Computed values

Within HISS, MgLa2VO6 (space group R-3) is found to have a computed band gap Eg of 4.1 eV.
Within r²SCAN+D3(BJ), a 2D sheet of NpSe3 (space group P21/m) (2-layer) is found to have a computed band gap Eg of 0.0 eV.
Within PBEsol, Ga3AlP2Sb2 (11-20) (space group R3m) (10.2 Å slab) is found to have a computed band gap Eg of 0.5 eV.
Pt3Ga (space group I4/mcm) was studied in r²SCAN+SOC, where its computed band gap Eg equals 0.0 eV.
Within r2SCAN, Mg2GaAl2 (100) (space group P2/m) (13.0 Å slab) is found to have a computed band gap Eg of 0.0 eV.
Ba2Ca2SbBiS (space group I4mm) was studied in HSE06, where its computed band gap Eg equals 1.1 eV.
Within HISS, WCo4Al (10-10) (space group P-3m1) (4.0 Å slab) is found to have a computed band gap Eg of 0.0 eV.
Within N12-SX, Ba2PdPH (010) (space group P21/m) (8.8 Å slab) is found to have a computed band gap Eg of 1.5 eV.
The (100) surface of HfTi2N2 (space group Immm) (9.3 Å film) was studied in HSE06, where its computed band gap Eg equals 0.0 eV.
Within HSE06, a (001) film of LaAlGe2 (about 7 Å thick (on the ordered crystal's own axes), with Co for the outermost Al) is found to have a computed band gap Eg of 0.0 eV.
Ag2ZnSiO4 (100) (space group I-4) (9.9 Å slab) was studied in HSE06, where its computed band gap Eg equals 2.3 eV.
Within HISS, a 2D sheet of Ag2WSe4 (space group I-42m) (2-layer) is found to have a computed band gap Eg of 1.9 eV.
Within HSE06+D3, Ca2CdI6 (space group P-31m) is found to have a computed band gap Eg of 3.6 eV.
Within LDA, V2In (110) (space group I4/mmm) (11.2 Å slab) is found to have a computed band gap Eg of 0.0 eV.
Within vdW-DF2, Ti2CrZn (110) (space group P4/mmm) (10.8 Å slab) is found to have a computed band gap Eg of 0.0 eV.
Within HSE06+D3, a 2D sheet of HfSSe (space group Cm) (layer count 1) is found to have a computed band gap Eg of 1.5 eV.
Co3Ga (space group I4/mmm) was studied in HSE06, where its computed band gap Eg equals 0.0 eV.
Sc4FeTe (001) (space group C2/c) (10.1 Å slab) was studied in optB88-vdW, where its computed band gap Eg equals 0.0 eV.
Within HSE06, the (001) surface of cotunnite PbCl2 (space group Pnma) (5.0 Å film) is found to have a computed band gap Eg of 3.5 eV. As measured, PbCl2 (Pnma) has a band gap of 4.86 eV (probably a direct gap, at an unstated temperature, from optical spectra, on microcrystals embedded in NaCl).
Zr2Ni2In (110) (space group Cmmm) (11.3 Å slab) was studied in HSE06, where its computed band gap Eg equals 0.0 eV.
TaV2Co5 (100) (space group I4/mmm) (3.6 Å slab) was studied in HSE06, where its computed band gap Eg equals 0.0 eV.
A (110) slab of SrSc4Zn5 (thickness t ≈ 7 Å (ordered-cell indices), Ca substitution at the outermost Sr sites) was studied in HSE06, where its computed band gap Eg equals 0.0 eV.
Y3GaS6 (space group Cmc21) was studied in GLLB-SC, where its computed band gap Eg equals 3.8 eV. As measured, it has a band gap of 2.88 eV (powder, optical absorption edge).
Within evGW0@PBEsol, Cs6TeSO8F2 (space group F-43m) is found to have a computed band gap Eg of 6.1 eV.
Within HSE06, Y4PdZn2Al (space group R-3m) is found to have a computed band gap Eg of 0.0 eV.
Within HSE06, Na2Cu2ZrS4 (space group C2/m) is found to have a computed band gap Eg of 0.9 eV.
ZrZn3 (0001) (space group P63/mmc) (8.6 Å slab) was studied in HSE06, where its computed band gap Eg equals 0.0 eV.
Within MS-PBEl, GaAlSeS (space group P3m1) is found to have a computed band gap Eg of 1.9 eV.
The (001) surface of Ta2V2C3 (space group C2/m) (10.0 Å film) was studied in HSE06, where its computed band gap Eg equals 0.0 eV.
SrRuGa (101) (space group P4/nmm) (11.3 Å slab) was studied in HSE06, where its computed band gap Eg equals 0.0 eV.
Within HSE06, Hg4SrZn3O8 (space group R-3m) is found to have a computed band gap Eg of 2.5 eV.
Within HISS, LaPd7As2 (space group I4/mmm) is found to have a computed band gap Eg of 0.0 eV.